DFT results

compound  space group  system  method  remark  result  measured
GaAl3N4  R3m  on the lattice of InAl3N4  r2SCAN+D3(BJ)  without LO-TO splitting  highest optical phonon frequency at Γ 766 cm^-1  -
cubic CaSrGe  No. 216  -  BLYP+D3  -  V/N 33.1 Å³ per atom  CaSrGe (Pnma): volume 30.77 Å³/atom (diffraction)
tetragonal BaFe2PAs  No. 107  -1.5% uniaxial strain parallel to [100]  WC  -  DOS near EF (about ±0.2 eV) 0.610 states/eV per atom  -
monoclinic Ca2O2BrCl2  No. 12  -  DFT-LDA  -  calculated band gap 0.00 eV  -
tetragonal AgCu2  No. 140  -  DFT (PBEsol)  -  ρ0 × λ (∥ c) 10.99 10⁻¹⁶ Ω m²  -
rhombohedral Sr2GeI6  No. 166  -  DFT-LDA  -  heat of formation -1.56 eV per atom  -
rhombohedral manganese(II) metasilicate (MnSiO3)  No. 148  (0001) biaxial strain, ε∥ = +1.6%, ε⊥ = 0  r2SCAN meta-GGA  -  net spin moment 0.00 Bohr magnetons per atom  -
orthorhombic Sn3Si6C  No. 44  -  DFT (PBEsol)  -  unit-cell parameter a 3.889 Å; lattice constant b 3.914 Å; unit-cell parameter c 28.29 Å; D_calc 4.139 g/cm^3; average distance from each atom to its closest neighbor 2.334 Å; shortest C nearest-neighbour distance 2.112 Å  -
tetragonal AgInSn  No. 131  -  PET-MAD-S 1.6 (machine-learned potential)  -  lowest zone-center optical phonon frequency (negative if imaginary) 42.64 cm^-1  -
Ti2AlC  R-3m  -1% biaxial strain in the (11-20) plane  r2SCAN meta-GGA  -  unit-cell parameter c 20.45 Å; D_calc 4.082 g/cm^3; average distance from each atom to its closest neighbor 2.281 Å; shortest C nearest-neighbour distance 2.087 Å; distance from carbon to the furthest atom in its first coordination sphere 2.103 Å; relative change in the (11-20) interplanar spacing 0.394 %  unstrained Ti2AlC (211 MAX phase, P63/mmc): density 4.1 g/cm³
L21 TiNi2In  -  -  r2SCAN+rVV10  -  DOS near EF (about ±0.2 eV) 0.830 states/eV per atom; average band velocity magnitude at EF 2.952 10⁵ m/s  -
trigonal Mg2STe  No. 156  -  DFT (PBEsol)  without LO-TO splitting  highest optical phonon frequency at Γ 384 cm^-1  -
orthorhombic ReNiB2  No. 38  -  HSEsol  -  B0 353 GPa  -
MoSi2-type Ti2Pd  I4/mmm  -1.5% uniaxial strain along [100]  r2SCAN+SOC  -  DOS near EF (about ±0.2 eV) 0.602 states/eV per atom; average band velocity magnitude at EF 4.320 10⁵ m/s; E_strain 1.880 meV atom⁻¹; stress along the uniaxial loading direction (positive for tension) -2.348 GPa  -
CoSnPb  Ima2  -  DFT-LDA  doubtful: the cell and its end members may not have kept one structure  formation energy referenced to the I4/mcm phases of CoSn2 and CoPb2 22.86 meV atom⁻¹  -
rhombohedral barium metatitanate  -  +0.8% equibiaxial strain in (11-20)  DFT-LDA  -  calculated minimum direct band gap 2.468 eV  unstrained BaTiO3 (tetragonal, P4mm): smallest direct gap 3.05 eV (single crystal, 298 K, from k^2 extrapolation, optical absorption edge)